Sr2TcO4 (I4/mmm) was studied in r2SCAN (remark: without LO-TO splitting), where its ω_max(Γ) equals 633 1/cm.
Ba2AlTaS6 (R-3m) was studied in r2SCAN (remark: has imaginary modes; without LO-TO splitting), where its ω_max(Γ) equals 445 1/cm.
Within r2SCAN, Sr2V2O7 (C2/m) (remark: without LO-TO splitting) is found to have an ω_max(Γ) of 921 1/cm.
Within r2SCAN, Bi2Cu2HfO4Se2 (I4/mmm) (remark: has imaginary modes; without LO-TO splitting) is found to have an ω_max(Γ) of 607 1/cm.
pyrochlore Cu2Hg2SF6 was studied in r2SCAN (remark: has imaginary modes; without LO-TO splitting), where its ω_max(Γ) equals 413 1/cm.
Within r2SCAN, SrAl2O(BO3)2 (R-3c) (remark: without LO-TO splitting) is found to have an ω_max(Γ) of 1288 1/cm.
Within r2SCAN, SiO2 (Ibam) (remark: has imaginary modes; without LO-TO splitting) is found to have an ω_max(Γ) of 1230 1/cm. Experiment gives SiO2 (P42/mnm) a highest zone-centre phonon of 966.2 cm⁻¹ (Raman).
BaLa2S4 (I-42d) was studied in r2SCAN+rVV10 (remark: without LO-TO splitting), where its ω_max(Γ) equals 282 1/cm.